Computed values

1. monoclinic AlZn8Mg7OF31 (space group Cm): derived from HSE06, and from the study of self-trapping (r²SCAN+rVV10, with the carrier's self-interaction removed) calculated band-gap energy reduced by the depth of the small hole polaron level 2.27 eV
2. Ba2La5As3S4 (space group R3m): r2SCAN meta-GGA density 5.35 g cm⁻³, E_compound − E_competing phases 11 meV/atom, cohesive energy per atom 5.34 eV atom⁻¹, DOS at the Fermi level 0.27 per eV per atom
3. tetragonal cesium iridium gallium germanide (CsIrGa4Ge2) (space group P4/mmm): r²SCAN+rVV10 shear modulus G 18 GPa, E 46 GPa
4. orthorhombic tungsten nitride (W31N48) (space group Amm2): r2SCAN meta-GGA (remark: the magnetic order is undecided) total magnetic moment per atom 0.01 Bohr magnetons per atom
5. monoclinic PtCd7Ag16Si8Se24S8 (space group Cm): HSEsol average volume per atom 23.8 Å3/atom
6. tetragonal gallium orthovanadate (space group I-4), (100) slab: the study of adsorption in HSE06+D4 (starting from r²SCAN's structures) H* adsorption energy ΔE_ads (hybrid DFT, HSE06+D4) -0.37 eV
7. orthorhombic Al2CuPN4 (space group Pnma): r2SCAN meta-GGA total magnetic moment per atom 0.00 Bohr magnetons per atom
8. orthorhombic zinc tungsten nitride (Zn3WN4) (space group Pmn2_1): QSGW with the vertex vertex-corrected QSGW band gap 4.26 eV, lowest direct QP bandgap (QSGW incl. vertex correction) 4.48 eV [experiment: band gap 4.0 eV (powder, diffuse reflectance)]
9. cubic sodium aluminum vanadium oxide (Na3Al2V3O12) (space group Ia-3d), neutral vacancy on the O sublattice (v_O): r2SCAN meta-GGA change in net magnetic moment per vacancy 0.00 μB
10. W3Mo3C4 (space group P63cm), no spin: r2SCAN meta-GGA average volume per atom 11.7 Å3/atom
11. monoclinic Ca3Ba3Li8Si4N12 (space group P2): r²SCAN+rVV10 density 3.96 g cm⁻³, E_compound − E_competing phases 25 meV/atom, cohesive energy per atom 4.54 eV atom⁻¹
12. rhombohedral yttrium indium selenide (YInSe2) (space group R-3m): HSE06+D3 average volume per atom 26.9 Å3/atom